First-principles data

Task: estimate the PBEsol result for Mo5 Ta1 [P-3m1, no. 164].
Answer: volume per atom 15.7 Å³/atom

Q: What does PET-OMAD-S+D3(BJ) (machine-learned potential) give for Bi5 S12 Sb3 [Pm, no. 6]?
A: The volume per atom is 22.5 Å³/atom.

Task: estimate the PBEsol result for As2 La5 S1 Sc1 [Cm, no. 8].
Answer: volume per atom 27.5 Å³/atom

Task: estimate the PET-MAD-S 1.6 (machine-learned potential) result for In1 Pt8 [I4/mmm, no. 139].
Answer: volume per atom 15.7 Å³/atom

Task: estimate the rVV10 result for TaPdNiTe3 [P21/m].
Answer: volume per atom 24.6 Å³/atom

Task: estimate the SevenNet-0 (machine-learned potential) result for Fe [R-3m, no. 166].
Answer: volume per atom 10.4 Å³/atom
When Fe (Im-3m) is measured, the volume is 11.73 Å³/atom (diffraction).

Q: What does HSE06 give for S1 Sc2 Se5 Zr2 [Pm, no. 6]?
A: The volume per atom is 23.7 Å³/atom.

Task: estimate the r2SCAN result for Y6CoBi2 [P-62m].
Answer: volume per atom 27.8 Å³/atom